Simulation summary

formula; symmetry; system; functional; remark; result; experiment
LuScTa2O8; P2; +1.5% biaxial strain in the (100) plane; GGA-PBEsol; -; theoretical band gap Eg 4.01 eV; -
NiF3; R-3; -; DFT-LDA; -; largest on-site spin moment 1.214 μB; -
HfW2S8; P-3m1; -; PET-OMAD-S+D3(BJ) (machine-learned potential); doubtful: it relaxed to a cell whose proportions differ from the given one's by over 8%; wavenumber of the lowest-lying optical phonon at the Brillouin zone centre (negative if imaginary) 45.79 1/cm; -
MgAg2GeTe4; P1; -; r²SCAN; -; E_f -0.32 eV atom⁻¹; -
Heusler TiCo2Al; Fm-3m; +3% uniaxial strain along [001]; WC; -; "mean density of states in a window of roughly ±0.2 eV centred on EF 0.546 states/eV per atom; mean magnitude of the group velocity on the Fermi surface 2.672 10⁵ m/s; spin polarization around the Fermi energy 50.78 %; largest on-site spin moment 0.559 μB"; unstrained TiCo2Al (Fm-3m): ordered moment 0.35 μB (for Co)
Zr5B4; R-3m; -; GAM; -; E_f 0.00 eV atom⁻¹; -
Sn3ZnS4; R-3m; -; r²SCAN; -; mean atomic volume 22.3 Å³ per atom; -
Mg4ZnHgAs4; P3m1; -; r²SCAN; -; mean atomic volume 20.8 Å³ per atom; -